perovskite KZnF3 (Pm-3m): calculated and measured properties

### Longitudinal speed of sound
| source | value | notes |
|---|---|---|
| experiment | 5.733 km/s | perovskite, 295 K, Hill average of measured single-crystal constants, ultrasonic pulse |
| PET-OMat-S (machine-learned potential) | 5.47 km/s | calculated |
| WC | 5.635 km/s | calculated |
| PBEsol | 5.681 km/s | calculated |
| PET-OMAD-S (machine-learned potential) | 5.577 km/s | calculated |
| r2SCAN | 5.84 km/s | calculated |
| PBE | 5.497 km/s | calculated |
| LDA | 5.968 km/s | calculated |

### C44
| source | value | notes |
|---|---|---|
| experiment | 38.1 GPa | - |
| revPBE | 31 GPa | calculated |
| WC | 32.63 GPa | calculated |
| PBE0 | 35.9 GPa | calculated |
| PBEsol | 33.02 GPa | calculated |
| optB88-vdW | 33.9 GPa | calculated |
| revTPSS | 32.9 GPa | calculated |
| PBE | 31.78 GPa | calculated |
| HSEsol | 36.9 GPa | calculated |
| LDA | 34.57 GPa | calculated |
| r2SCAN | 36.9 GPa | calculated |
| r2SCAN+D4 | 37.1 GPa | calculated |
| vdW-DF-cx | 34.2 GPa | calculated |
| vdW-DF2 | 31.2 GPa | calculated |
| MS2 | 35.7 GPa | calculated |

### Bulk modulus
| source | value | notes |
|---|---|---|
| experiment | 79.97 GPa | perovskite, 295 K, adiabatic, ultrasonic pulse |
| LDA | 95.7 GPa | calculated |
| vdW-DF3-opt2 | 79.3 GPa | calculated |
| PET-OMAD, Reuss's bound at 300 K, on a structure that the potential relaxed and DFT didn't | 72.7 GPa | calculated |
| PBE | 70 GPa | calculated |
| revPBE+D3 | 68 GPa | calculated |
| r2SCAN | 84.7 GPa | calculated |
| PBEsol | 80.75 GPa | calculated |
| optB86b-vdW | 78.2 GPa | calculated |
| AFQMC | 77.23 GPa | calculated |
| RPA, on the r2SCAN structure | 81.4 GPa | calculated |
| HSE06 | 77.5 GPa | calculated |
| HSE06+D3 | 83.1 GPa | calculated |
| PBE0 | 78.1 GPa | calculated |
| HSEsol | 85.8 GPa | calculated |

### Volume
| source | value | notes |
|---|---|---|
| experiment | 13.29 Å³/atom | diffraction |
| rev-vdW-DF2 | 13.59 Å³/atom | calculated |
| PBEsol, at 300 K with vibrations, on the crystal relaxed again in that | 13.56 Å³/atom | calculated |
| vdW-DF-cx | 13.5 Å³/atom | calculated |
| rVV10 | 13.78 Å³/atom | calculated |
| LDA | 12.57 Å³/atom | calculated |
| HSE06 | 13.57 Å³/atom | calculated |
| PBE+D3(BJ) | 13.79 Å³/atom | calculated |
| r2SCAN | 13.27 Å³/atom | calculated |
| HSE06+D3 | 13.2 Å³/atom | calculated |
| TPSS | 13.84 Å³/atom | calculated |
| PW91 | 13.81 Å³/atom | calculated |
| PBE0 | 13.54 Å³/atom | calculated |
| PBE | 14.02 Å³/atom | calculated |
| PBEsol | 13.31 Å³/atom | calculated |

### Highest zone-center phonon (calculated without LO-TO splitting)
| source | value | notes |
|---|---|---|
| experiment | 408.1 cm⁻¹ | single crystal, infrared reflectivity at room temperature |
| experiment | 440 cm⁻¹ | cubic perovskite, highest of three infrared-active f1u modes, infrared absorption |
| PBEsol | 422.1 cm⁻¹ | calculated |
| PET-OMAD-S (machine-learned potential) | 415 cm⁻¹ | calculated |
| LDA | 467.5 cm⁻¹ | calculated |
| PBE | 386.3 cm⁻¹ | calculated |
| r2SCAN+rVV10 | 441 cm⁻¹ | calculated |
| r2SCAN | 425 cm⁻¹ | calculated |

### Static dielectric constant
| source | value | notes |
|---|---|---|
| experiment | 8.6 | single crystal, infrared reflectivity at room temperature |
| experiment | 8.85 | - |
| r2SCAN0 | 7.98 | calculated |
| RPBE | 11.9 | calculated |
| B3LYP | 9.92 | calculated |
| r2SCAN+D3(BJ) | 8.087 | calculated |
| HSE06 | 9.32 | calculated |
| PBE0 | 9.29 | calculated |
| r2SCAN+D4 | 8.23 | calculated |
| PBEsol | 9.579 | calculated |
| r2SCAN | 8.34 | calculated |
| PBE+D3 | 9.72 | calculated |
| LDA | 9.34 | calculated |
| r2SCAN+D3 | 8.09 | calculated |
| revPBE+D3 | 9.67 | calculated |
| PBE | 10.6 | calculated |

### C11
| source | value | notes |
|---|---|---|
| experiment | 134.5 GPa | - |
| r2SCAN | 145 GPa | calculated |
| PBE0 | 132 GPa | calculated |
| PBEsol | 138.2 GPa | calculated |
| B3LYP | 124 GPa | calculated |
| optB86b-vdW | 134 GPa | calculated |
| PBE | 116 GPa | calculated |
| revPBE | 98.4 GPa | calculated |
| SCAN | 160 GPa | calculated |
| r2SCANh | 148 GPa | calculated |
| vdW-DF-cx | 132 GPa | calculated |
| MS2 | 139 GPa | calculated |
| HSE06 | 131 GPa | calculated |
| LDA | 164 GPa | calculated |
| HSE06+D3 | 144 GPa | calculated |

### Thermal expansion at 300 K
| source | value | notes |
|---|---|---|
| experiment | 15 10⁻⁶/K | 295 K, X-ray diffraction |
| PBEsol | 14.52 10⁻⁶/K | calculated |
| PBE | 16.3 10⁻⁶/K | calculated |
| PET-OMAD-S (machine-learned potential) | 15.66 10⁻⁶/K | calculated |

### Lattice constant a
| source | value | notes |
|---|---|---|
| experiment | 4.055 Å | cubic perovskite, X-ray diffraction |
| experiment | 4.06 Å | perovskite, cubic or pseudocubic cell |
| revPBE | 4.19 Å | calculated |
| r2SCAN | 4.05 Å | calculated |
| rVV10 | 4.099 Å | calculated |
| r2SCAN+rVV10 | 4.027 Å | calculated |
| PBE | 4.127 Å | calculated |
| LAK | 4.055 Å | calculated |
| r2SCAN+D4 | 4.038 Å | calculated |
| optB88-vdW | 4.082 Å | calculated |
| PBEsol | 4.052 Å | calculated |
| BEEF-vdW | 4.168 Å | calculated |
| LDA | 3.973 Å | calculated |
| PBE0 | 4.076 Å | calculated |
| HSE06 | 4.079 Å | calculated |
| vdW-DF3-opt2 | 4.067 Å | calculated |

### Lattice thermal conductivity at 300 K
| source | value | notes |
|---|---|---|
| experiment | 5.5 W/(m K) | thermal conductivity, 295 K |
| Boltzmann equation in r2SCAN | 3.32 W/(m K) | calculated |
| r2SCAN | 3.3 W/(m K) | calculated |
| PET-MAD-S 1.6 (machine-learned potential) | 3.451 W/(m K) | calculated |
| Boltzmann equation in the hybrid HSE06, by the Boltzmann equation in HSE06 | 2.96 W/(m K) | calculated |